Computed values

| Compound | Symmetry | System | measured | Functional | Atomic volume [Å3/atom] |
|---|---|---|---|---|---|
| Ga8AsP3Sb4 | C2 | - | - | PET-OMAD-S (machine-learned potential) | 24 |
| cubic Ba$_3$SiO | Pm-3m | - | - | MACE-MPA-0 (machine-learned potential) | 31 |
| Co3CuNi4 | Cm | +3% biaxial strain in the (001) plane | - | MACE-MPA-0 (machine-learned potential) | 12 |
| RuZn7 | Fm-3m | - | - | PET-MAD-S 1.6 (machine-learned potential) | 14 |
| hexagonal Ni$_2$Ge | P-62m | -1% biaxial strain in the (0001) plane | - | DFT-r2SCAN | 12 |
| monoclinic C$_{12}$H$_{30}$I$_4$N$_2$ | C2/m | at 3 GPa | C12H30I4N2 (C2/m) at ambient pressure: volume = 11.72 Å³/atom (295 K, diffraction) | SevenNet-0+D3(BJ) (machine-learned potential) | 9 |
| rhombohedral Ge$_5$Se$_6$ | R-3m | - | - | rev-vdW-DF2 | 23 |
| monoclinic Ti$_2$Ta$_2$Nb$_2$C$_3$ | C2/m | +1.5% biaxial strain in the (001) plane | - | SevenNet-0 (machine-learned potential) | 14 |
| tetragonal PbMoO$_4$ | I4$_1$/a | at 16 GPa | PbMoO4 (I41/a) at ambient pressure: volume = 14.88 Å³/atom (diffraction) | PET-MAD-S 1.6 (machine-learned potential) | 13 |
| NbMoN2 | Pmma | - | - | MACE-MPA-0 (machine-learned potential) | 11 |
| Rh5Ge | C2/m | - | - | MACE-MPA-0 (machine-learned potential) | 14 |
| tetragonal Bi$_2$OS$_2$ | P4/nmm | -2.25% biaxial strain in the (001) plane | - | r2SCAN+D3(BJ) | 21 |